First-principles data

formula, symmetry, case, experiment, method, remark, result
VPt2Si3, P-4m2, -, -, r2SCAN, -, density of states within about 0.4 eV of the Fermi level 0.455 states/eV per atom; spin polarisation near the Fermi level 63.09 %; largest spin moment on one atom 1.059 μB
FeGa, R-3m, "lithium substitutional on iron (site 1 of 3), 1 out of 13", -, PBEsol+DMFT, -, largest lasting moment of a d shell in the paramagnet 1.500 μB; largest instantaneous moment of a d shell 2.165 μB
Ti5Te4, I4/m, "cerium substitutional on titanium (12-fold site), 1 out of 15", -, PBEsol, -, density of states within about 0.4 eV of the Fermi level 0.856 states/eV per atom
TiPd9Te2, P4/mmm, -, -, optB88-vdW, -, density of states within about 0.4 eV of the Fermi level 0.767 states/eV per atom
Ti5Rh4Pt, P4/mmm, "(101) surface, 8.6 Å film", -, r2SCAN, -, surface energy 2.29 J/m2
Ba4NiSbO8, P2/m, -, -, PBEsol+DMFT, -, largest lasting moment of a d shell in the paramagnet 1.052 μB; largest instantaneous moment of a d shell 1.390 μB
TiMn2Al, Fm-3m, "neutral Ti-on-Al antisite, 32-atom cell", -, r2SCAN, doubtful, density of states within about 0.4 eV of the Fermi level 0.631 states/eV per atom; spin polarisation near the Fermi level -34.21 %; net spin moment of the cell 24.15 μB; largest spin moment on one atom 2.340 μB
NiAs-type PtSn, P63/mmc, "Bi substituting for Sn, 1 in 16", -, LDA, -, density of states within about 0.4 eV of the Fermi level 0.403 states/eV per atom
Zr6RhAl2, P-62m, "neutral hydrogen at an interstitial site, 27-atom simulation cell", -, HISS, -, density of states within about 0.4 eV of the Fermi level 0.698 states/eV per atom
Ca2AuCu, P4/mmm, "zinc substitutional on copper, 1 out of 8", -, HSE06, -, substitution energy -0.21 eV
Ge7Si3, Cm, "neutral silicon antisite on the germanium site (site 4 of 7), Si-rich environment, 30 atoms per supercell", -, PBEsol, -, defect formation energy 0.04 eV
SrCa3Zn, Cm, -, -, MACE-MPA-0 (machine-learned potential), -, volume 37.7 Å³/atom
SrCa4S5(110) surface, C2/m, 11.4 Å thick, -, HISS, -, electron affinity 2.24 eV
MoNi2, P6/mmm, "(10-11) surface, 10.2 Å film", -, r2SCAN, -, mean distance to the nearest neighbour 2.395 Å; distance between the film's outermost nuclei 8.713 Å; shortest distance between two atoms 2.334 Å
NaH3O2, Pbca, "2D slab, 1L nanosheet", -, HISS, -, theoretical smallest direct gap 6.667 eV
YAgSe2, P-3m1, "(11-20) surface, 8.0 Å film", -, MACE-MPA-0+D3(BJ) (machine-learned potential), -, surface energy 0.89 J/m2
Ba2SrNBi, P4/mmm, "neutral strontium antisite on the barium site, 30-atom supercell, referenced to the pure elements", -, HSE06, doubtful: it includes the strain energy of another functional's geometry, defect formation energy -0.10 eV
Zr2Ga, P63/mmc, "neutral zirconium interstitial, Ga-rich environment, 36 atoms per supercell", -, PBEsol, -, defect formation energy 5.28 eV
Fe4Co6Ni5Pd, P1, -, -, PBEsol, -, density 9.296 g/cm³; mean distance to the nearest neighbour 2.452 Å; lattice constant a 4.955 Å; lattice constant b 4.993 Å; lattice constant c 8.250 Å; mean distance from Ni to its 12 nearest neighbours 2.483 Å
MnIr3Al2, P-3m1, "(10-10) surface, 11.0 Å film", -, r2SCAN, -, net moment 0.70 μB/atom
Ca2AgC, Cmcm, -, -, PBEsol, -, energy of formation 0.25 eV/atom
Cu2CrS4, I-42m, "sheet, 1 layer", -, HSE06, -, ionization energy 5.97 eV
Ti5ZnAl4, P4/mmm, "neutral zinc monovacancy, 40-atom supercell, referenced to the pure elements", -, PBEsol, -, defect formation energy 2.24 eV
CaMgP, I4/mmm, -, -, TASK, -, hole mass (harmonic mean over directions) 0.383 m_e
Cr2Hf2C3, R3m, "neutral carbon monovacancy (next to 3 Cr), 28-atom supercell, referenced to the pure elements", -, PBEsol, -, defect formation energy 1.33 eV
Rh2Pd3, R-3m, "(10-11) surface, 9.4 Å film", -, r2SCAN+D3(BJ), -, density of states within about 0.2 eV of the Fermi level 1.545 states/eV per atom
Y6In5Ga, Cmmm, -, -, PET-OMat-S (machine-learned potential), -, bulk modulus 59 GPa
Hf4Zr4CN, C2/m, -, -, PBEsol, -, volume 18.3 Å³/atom
Cd5Se4Te, I-4, "(100) surface, 19.5 Å film", "CdSe0.8Te0.2 (alloy, P63mc): band gap = 1.56 eV (film, optical absorption)", HSE03, -, theoretical band gap 1.20 eV
Cd7ZnSe5Te3, P3m1, "neutral cadmium monovacancy (site 5 of 7), 48-atom supercell, referenced to the pure elements", -, r2SCAN, -, defect formation energy 3.26 eV
Cd3Tl2Sb3, P-1, "phosphorus substitutional on antimony (next to 3 Cd and 1 Sb), 1 out of 12", -, r2SCAN, doubtful: it includes the strain energy of another functional's geometry, substitution energy 0.21 eV
WCo2Pt(100) surface, I-4m2, 7.3 Å thick, -, r2SCAN, -, work function 4.90 eV